compound, space group, case, functional, remark, result, experimental value
PbS (lead sulfide), Cmcm, -, DFT-r2SCAN, doubtful, effective mass of electrons 0.24 m_e, "PbS (halite, Fm-3m): electron mass = 0.16 m_e (density-of-states)"
ThSb2 (thorium diantimonide), P4/nmm, -, DFT-r2SCAN, -, formation energy per atom -0.93 eV atom⁻¹, -
ordered W0.5Mo0.5O3, Pmm2, -3% biaxial strain in the (001) plane, DFT (LDA), doubtful: the gap is so narrow that the bands may be crossed or inverted, calculated direct band gap 0.467 eV, -
SiGe, R3m, -, DFT-PBE, -, atomic volume 22.1 Å3/atom, -
Fe3CoPd8, P2/m, -, PET-OMat-S (machine-learned potential), -, formation energy per atom -0.09 eV atom⁻¹, -
SrAlS2F, P4/mmm, -, GW (G₀W₀@PBE), -, calculated direct band gap 2.452 eV, -
BaSrZn2O2S2, Amm2, -, DFT-PBEsol, -, calculated direct band gap 2.368 eV, -
ordered In0.2Ga0.4Al0.4Sb, Imm2, -, MACE-MPA-0 (machine-learned potential), -, atomic volume 31.0 Å3/atom, -
TlGaBi2, P4/mmm, -, DFT-PBEsol, doubtful, mean carrier speed at the Fermi energy 6.406 10⁵ m/s, -
ZrVN2, R-3m, -, DFT-PBEsol, -, formation energy per atom -1.51 eV atom⁻¹, -
CdS (cadmium sulfide), P63mc, +1% biaxial strain in the (10-10) plane, Stillinger-Weber (force field), -, atomic volume 25.2 Å3/atom, unstrained CdS (F-43m): volume = 24.81 Å³/atom (diffraction)
InBP2, P-4m2, -, PBEsol+D3(BJ), doubtful, N(E) within ~0.2 eV of E_F 0.031 states/eV per atom, -